Calculated properties

compound, symmetry, case, theory, remark, result, lab value
CoPdSbAs, Pmm2, +1.2% biaxial strain in the (001) plane, DFT-PBEsol, -, volume 16.8 Å³ per atom, -
wurtzite cadmium telluride, #186, -, DFT-PBEsol, -, density 5.821 g/cm³; mean distance to the nearest neighbour 2.811 Å; lattice constant a 4.585 Å; lattice constant c 7.520 Å; mean distance from the Te site to its 4 nearest neighbours 2.812 Å, "density 5.9 g/cm³ (wurtzite, 300 K), a = 4.57, c = 7.47 Å (hexagonal)"
orthorhombic WMoO₆, #74, -, optB88-vdW, -, volume 14.2 Å³ per atom, -
HfSnS₂Te₂, -, "two-dimensional (2D) nanosheet, uniaxial strain ε_yy = -1.5%, y in-plane and ⊥ shortest lattice vector", DFT-PBEsol, doubtful, work function 5.35 eV, -
1T-hafnium diselenide, -, shear strain of +1.2% between the [112̄0] and [0001] directions, rev-vdW-DF2, -, hole mass (harmonic mean over directions) 0.260 m_e; energy relative to the unstrained cell 0.123 meV/atom; shear stress 0.135 GPa, -
TiZrBi₂Br₂, -, two-dimensional (2D) nanosheet, LDA (VWN), -, spin polarisation near the Fermi level 4.91 %; largest spin moment on one atom 0.230 μB, -
orthorhombic Ba₂LaAu₃O₇, #47, at the lattice parameters of Ba₂LaCu₃O₇, BLYP, -, calculated band gap 0.00 eV, -
niobium disulphide, -, two-dimensional (2D) nanosheet, DFT-PBE, -, work function 5.29 eV, -
monoclinic HfSSe, #10, -, PBE+D3(BJ), -, volume 22.9 Å³ per atom, -
Bi2Sb2S3Se3, R3m, +0.5% uniaxial strain along [1-100], r2SCAN+D3(BJ), -, mean electron mass 0.21 electron masses, -
rhombohedral InAlO₃, #161, -, MACE-MPA-0+D3(BJ) (machine-learned potential), -, energy of formation -2.48 eV per atom, -
L21 Ni₂MnGa, -, -, PET-OMat-S (machine-learned potential), -, volume 12.1 Å³ per atom, -
TiMoSi4, F222, +4.5% uniaxial strain along [001], DFT-PBE, -, longest distance from Ti to its first shell of neighbours 3.240 Å; mean transverse strain -1.276 %, -
tetragonal BST50, #123, -1.5% (001) biaxial strain, CHGNet 0.3.0+D3(BJ) (machine-learned potential), -, "energy relative to the unstrained cell 5.522 meV/atom; mean in-plane stress, positive in tension -4.922 GPa", -
rocksalt sodium fluoride, #225, at 2 gigapascals, DFT-r2SCAN, -, volume 11.6 Å³ per atom, "NaF (Fm-3m) at ambient pressure: volume 12.44 Å³/atom (303 K, diffraction)"
VPtTe4, P2/m, "-3% biaxial strain in the (001) plane, other dimensions held", DFT-PBE, -, density of states within about 0.2 eV of the Fermi level 0.502 states/eV per atom; spin polarisation near the Fermi level 38.16 %; largest spin moment on one atom 2.007 μB, -